cubic HfRh3 [No. 221] was studied in DFT-PBE, where its ΔHf equals -0.73 eV atom⁻¹.
Within GW (G0W0 from PBE), zincblende ZnS [No. 216] (3 GPa) is found to have a computed min. direct gap of 3.537 eV. Measurements on ZnS (zinc blende, F-43m) at ambient pressure find a band gap of 3.7 eV.
trigonal Mg3LuSc2 [No. 164] was studied in DFT-PBEsol, where its incompressibility equals 50 GPa.
BP [P63/mmc] was studied in GFN1-xTB (tight binding) (remark: doubtful: it relaxed to a cell whose proportions differ from the given one's by over 8%), where its cell volume per atom equals 10.7 Å³/atom. In the lab, BP (F-43m) shows a volume of 11.77 Å³/atom (diffraction).
chalcopyrite AgGaTe2 was studied in DFT (LDA), where its cell volume per atom equals 29.0 Å³/atom. As measured, it has a volume of 29.51 Å³/atom (diffraction).
Within DFT (r2SCAN), fluorite CdF2 is found to have a hole effective mass (harmonic mean over directions) of 2.721 m_0.
Within MEAM (force field), orthorhombic Li5Mg3 [No. 65] is found to have a cell volume per atom of 20.0 Å³/atom.
rock-salt BaSe [Fm-3m] (+1.5% biaxial strain in the (001) plane) was studied in MS2, where its strain energy equals 4.618 meV per atom and its direction-averaged in-plane stress σip (positive for tension) equals 1.338 GPa.
tetragonal BeZnS2 [No. 115] was studied in DFT-PBEsol, where its cell volume per atom equals 16.6 Å³/atom.
Within PET-MAD-S 1.6 (machine-learned potential), hexagonal TiB2 ((0001) plane strained biaxially by -1.5%) is found to have a strain energy of 7.170 meV per atom and a direction-averaged in-plane stress σip (positive for tension) of -9.236 GPa.
rock-salt LaS [Fm-3m] was studied in DFT-PBEsol, where its electron-phonon coupling parameter equals 0.356 and its electronic MFP λe (T = 300 K) equals 7.990 nm.
tetragonal CdZnSe2 [No. 115] was studied in PBE+D3(BJ), where its computed min. direct gap equals 0.824 eV. Experimentally, CdZnSe2 (alloy, F-43m) has a band gap of 2.1 eV (experimental value quoted from Adachi's 2009 compilation).
α-Zr [No. 194] was studied in DFT-PBE, where its Debye temperature ΘD from the average sound velocity equals 264.5 K. In the lab, it shows a Debye temperature of 290 K (calorimetric, limit T to 0 K).
Within DFT (LDA), cubic CeO2 (10 GPa) (remark: doubtful) is found to have an effective mass of electrons of 3.00 m_0.
Within PBE+D3(BJ), tetragonal InAlP2 [No. 115] ((100) plane strained biaxially by +0.8%) is found to have a cell volume per atom of 23.2 Å³/atom.
Within DFT-PBEsol, Li2PdO2 [Immm] (-0.75% uniaxial strain along [010]) is found to have a cell volume per atom of 10.2 Å³/atom. In the lab, unstrained Li2PdO2 (Immm) shows a volume of 10.41 Å³/atom (diffraction).